First-principles data

According to DFT (r2SCAN), CsPbBr3 (space group P4/mbm) (-1% uniaxial strain along [001]) has a harmonic mean of the directional hole effective masses of 0.233 m₀, a strain-induced change in total energy of 0.591 meV/atom and a stress along the uniaxial loading direction (positive for tension) of -0.442 GPa. Measurements on unstrained CsPbBr3 (Pnma) find a hole mass of 0.24 m_e (single crystal, angle-resolved photoelectron spectroscopy). According to DFT (r2SCAN), MgSc2GeO6 (space group R3) (remark: doubtful) has a harmonic mean of the directional hole effective masses of 2.321 m₀. At the GLLB-SC level, Hg2NI (space group P63/mmc) shows a harmonic mean of the directional hole effective masses of 0.651 m₀. At the DFT (LDA) level, C₅H₈Te₃ (space group C2/c, no. 15) shows a harmonic mean of the directional hole effective masses of 1.412 m₀. At the DFT-PBEsol level, SnZn₆S₇ (space group R3m, no. 160) (remark: doubtful: the gap is so narrow that the bands may be inverted) shows a harmonic mean of the directional hole effective masses of 0.543 m₀. At the DFT (r2SCAN) level, rubidium chloride (space group R3m, no. 160) shows a harmonic mean of the directional hole effective masses of 1.929 m₀. According to AM05, BaTeCl₆ (space group C2, no. 5) has a harmonic mean of the directional hole effective masses of 0.576 m₀. At the SCAN level, Sn₂ZrPbO₆ (space group P4mm, no. 99) shows a harmonic mean of the directional hole effective masses of 0.786 m₀. At the DFT (r2SCAN) level, titanite-type CaGe2O5 (space group C2/c) (+2.4% biaxial strain in the (100) plane) shows a harmonic mean of the directional hole effective masses of 2.925 m₀, a strain-induced change in total energy of 12.33 meV/atom and a ⟨σ∥⟩ (tension positive) of 7.340 GPa. At the rVV10 level, C4H10F4PbS2 (space group P21/c) (remark: doubtful) shows a harmonic mean of the directional hole effective masses of 7.100 m₀. According to r²SCAN+rVV10, PdSnS₂Te (space group C2/m, no. 12) has a harmonic mean of the directional hole effective masses of 0.742 m₀. At the DFT (r2SCAN) level, sodium carbodiimide (space group C2/m, no. 12) (biaxially strained by +2% in the (001) plane) shows a harmonic mean of the directional hole effective masses of 2.935 m₀, a strain-induced change in total energy of 2.901 meV/atom and a ⟨σ∥⟩ (tension positive) of 1.715 GPa. According to vdW-DF-C09, BiF4 (space group P1) has a harmonic mean of the directional hole effective masses of 1.927 m₀. At the WC level, fluorite calcium difluoride (ε_[111] = -1%, uniaxial) shows a harmonic mean of the directional hole effective masses of 1.977 m₀. At the DFT-PBEsol level, Cs₂NaMnClF₅ (space group I4mm, no. 107) shows a harmonic mean of the directional hole effective masses of 6.250 m₀ and a highest spin moment of any atom of 3.566 μB. According to hybrid DFT (HSE06), GdAgOSe (space group P4/nmm, no. 129) has a harmonic mean of the directional hole effective masses of 0.491 m₀ and a highest spin moment of any atom of 6.938 μB. According to DFT (r2SCAN), Al₃B₂P₅ (space group I4̄m2, no. 119) (same cell size and shape as Al₃B₂As₅) has a harmonic mean of the directional hole effective masses of 0.362 m₀. According to rev-vdW-DF2, SiSe2 (space group P-3m1) has a harmonic mean of the directional hole effective masses of 0.360 m₀. At the DFT (r2SCAN) level, MgIn₄Sb₄S (space group R3m, no. 160) (remark: doubtful: the gap is so narrow that the bands may be inverted) shows a harmonic mean of the directional hole effective masses of 0.072 m₀. At the DFT-PBEsol level, Zn₃Si₂GeP₆ (space group C2, no. 5) shows a harmonic mean of the directional hole effective masses of 0.237 m₀. According to rVV10, alpha-CF4 (space group C2/c) (at 4 GPa) (remark: doubtful) has a harmonic mean of the directional hole effective masses of 5.916 m₀. According to AK13, AlGa4NP4 (space group P1) (-1.6% biaxial strain in the (001) plane) has a harmonic mean of the directional hole effective masses of 0.449 m₀. At the WC level, Cs₂KInH₄ (space group Cm, no. 8) shows a harmonic mean of the directional hole effective masses of 0.398 m₀. At the GAM level, elemental nitrogen (space group P1̄, no. 2) (ε_[010] = -0.75%, uniaxial) (remark: doubtful) shows a harmonic mean of the directional hole effective masses of 5.098 m₀. According to DFT (LDA), SrAl₂TiO₆ (space group R32, no. 155) has a harmonic mean of the directional hole effective masses of 1.312 m₀. According to hybrid DFT (HSE06), LiNbO3-type zinc tin trioxide (space group R3c, no. 161) (biaxially strained by -0.75% in the (112̄0) plane) (remark: doubtful) has a harmonic mean of the directional hole effective masses of 2.504 m₀. According to rMGGAC, PdPtSe₂O₆ (space group P1̄, no. 2) (ε_[001] = -3%, uniaxial) has a harmonic mean of the directional hole effective masses of 1.883 m₀. According to hybrid DFT (HSE06), Rb₂PdH₆ (space group Fm3̄m, no. 225) (biaxially strained by -1% in the (001) plane) (remark: doubtful) has a harmonic mean of the directional hole effective masses of 3.534 m₀. According to LMBJ, ilmenite-type calcium metastannate ([0001]–[11̄00] shear strain: +2.25%) (remark: doubtful) has a harmonic mean of the directional hole effective masses of 2.598 m₀. According to DFT-PBEsol, Pb₃ZnSe₂Te₂ (space group Pmm2, no. 25) (remark: doubtful: the gap is so narrow that the bands may be inverted) has a harmonic mean of the directional hole effective masses of 0.096 m₀. At the r²SCAN+D3(BJ)-ATM level, Bi₂SbGaS₆ (space group R3m, no. 160) shows a harmonic mean of the directional hole effective masses of 1.280 m₀. At the DFT-PBEsol level, GaAsO4 (space group C2/m) (remark: doubtful) shows a harmonic mean of the directional hole effective masses of 5.244 m₀.